crystal; symmetry; system; theory; remark; result; lab value
CuThNSe; P4/nmm; -; r2SCAN+rVV10; -; magnetic moment 0.00 μB per atom; -
Sr5NiPd3Cu; Cmc21; (010) surface, no spin; r²SCAN; -; γ_surf 0.40 J m-2; -
VNi2Pd4Pt3; Pm; -; r²SCAN; -; "maximum on-site magnetic moment 1.25 μB; magnetization 0.12 T; absolute DOS spin polarization at EF 36 %"; -
rock-salt cadmium(II) selenide; -; -; GGA-PBE; -; volume 23.6 A^3/atom; CdSe (P63mc): volume 28.05 Å³/atom (diffraction)
chromium heminitride (Cr2N); P-31m; compare: mixture; RPBE; -; "V0 (RPBE) 9.92 A^3/atom; E_form (GGA-RPBE) -0.257 eV/atom; maximum local magnetic moment (RPBE) 0.89 μB"; volume 9.97 Å³/atom (diffraction), formation enthalpy -129 kJ/mol, or -0.446 eV/atom
Li2PbZnO4; P2/m; -; r2SCAN+rVV10; -; magnetic moment 0.00 μB per atom; -
PbGe2O6; P-31m; -; HSE; -; calculated minimum direct energy gap 1.85 eV; -
SnSe with Na impurities at 10^19.36 cm⁻³, grown at 500 °C under conditions corresponding to 1 on a scale from anion-poor (0) to anion-rich (1); -; -; HSE (33% exact exchange) defect energies in mass action; in holes, at the solubility limit; log₁₀ of the upper limit on doping in cm⁻³ 19.62; -